Within DFT (PBEsol), Ni2Si [Pnma] (-3% biaxial strain in the (001) plane) is found to have a lattice constant a of 4.767 Å, a lattice constant b of 3.589 Å, a lattice constant c of 7.237 Å, a density of 7.802 g/cm³, a mean distance to the nearest neighbour of 2.274 Å and a shortest distance from Si to its first shell of neighbours of 2.272 Å. As measured, Ni2Si (Pnma) has a = 5.009 Å (powder, X-ray diffraction, on the paper's own axes). As measured, unstrained Ni2Si (orthorhombic, Pnma) has a density of 7.4 g/cm³ (298 K). Within DFT (PBEsol), a free-standing 2D crystal of SSeSn (-2% biaxial strain in its plane) (remark: doubtful) is found to have an electron affinity of 5.3 eV.